First-principles data

| Crystal | Space group | System | experimental value | Method | Remark | Result |
|---|---|---|---|---|---|---|
| AgCuPt | F-43m | - | - | DFT-r2SCAN | - | lowest q = 0 optical phonon frequency ν_opt (minus sign if imaginary) 137.2 1/cm; electron-phonon coupling constant λ 0.130; electron mean free path λ (300 K) 25.16 nm |
| ScRh3B | Pm-3m | - | a = 4.08 Å (powder) | DFT-PBEsol | - | theoretical density 8.964 g cm⁻³; mean nearest-neighbour distance 2.205 Å; lattice parameter a 4.072 Å; avg. NN distance at the Sc site (12 neighbors) 2.879 Å |
| GaN | - | at 6 GPa | GaN (P63mc) at ambient pressure: volume 11.52 Å³/atom (diffraction) | DFT-PBEsol | - | cell volume per atom 11.0 Å^3/atom |
| Mg2Pb | Fm-3m | - | volume 26.62 Å³/atom (diffraction) | DFT-PBEsol | - | cell volume per atom 26.5 Å^3/atom |
| Hf3VN4 | Pm-3m | - | - | PET-OMat-S (machine-learned potential) | not the ground state | polycrystalline longitudinal elastic wave velocity vl 6.134 km/s; shear sound speed (polycrystalline) 3.485 km/s; Debye temperature ΘD from the average sound velocity 516.0 K |
| MgZnO2 | P63mc | - | - | DFT-PBEsol | - | lowest q = 0 optical phonon frequency ν_opt (minus sign if imaginary) 78.14 1/cm; isotropic average of the lattice thermal conductivity tensor at 300 K 35.76 W/mK; κL (⊥ c, 300 K) 41.88 W/mK; κL along the c axis at 300 K 23.50 W/mK; mean phonon thermal conductivity κph at 300 K, excluding phonon-isotope scattering 38.83 W/mK |
| LiZnN | F-43m | - | - | PET-OMat-S (machine-learned potential) | doubtful | isotropic average of the lattice thermal conductivity tensor at 300 K 12.93 W/mK; mean phonon thermal conductivity κph at 300 K, excluding phonon-isotope scattering 14.89 W/mK |
| SnSi3 | R3m | - | - | DFT-PBEsol | - | theoretical density 3.613 g cm⁻³; mean nearest-neighbour distance 2.411 Å; lattice parameter a 4.034 Å; lattice parameter c 19.86 Å; avg. NN distance at the Sn site (4 neighbors) 2.543 Å |
| SrAg2Si2 | I4/mmm | - | - | rev-vdW-DF2 | - | formation energy per atom -0.29 eV atom⁻¹ |
| NiAgCu2 | P4/mmm | - | - | DFT-r2SCAN | - | Debye temperature ΘD from the average sound velocity 325.9 K |
| NbWSi4 | P4/mmm | on the lattice of VWSi4 | - | DFT-PBEsol | - | ρph(300 K) in the ab plane 10.00 μΩ cm; phonon-limited resistivity along the c axis at 300 K 28.59 μΩ cm; electron-phonon coupling constant λ 0.173; electron mean free path λ (300 K) 16.82 nm |
| rock-salt SrS | Fm-3m | at 4 GPa | SrS (Fm-3m) at ambient pressure: volume 27.27 Å³/atom (diffraction) | DFT-PBE | - | cell volume per atom 25.9 Å^3/atom |
| tiemannite (HgSe) | - | - | volume 27.98 Å³/atom (diffraction) | DFT-PBE | - | cell volume per atom 30.7 Å^3/atom |
| Pd2AuCuSn | P3m1 | - | - | DFT-PBEsol | - | density of states within about 0.2 eV of the Fermi energy 0.442 states/eV per atom; C11 172.1 GPa; C12 127.8 GPa; C13 93.83 GPa; C33 230.5 GPa; C44 -2.77 GPa |
| Janus SnSSe | P3m1 | - | - | DFT-HSE06 | - | theoretical smallest direct gap 2.072 eV |
| K2Te | Fm-3m | - | - | r2SCANh | - | theoretical band-gap energy 3.17 eV |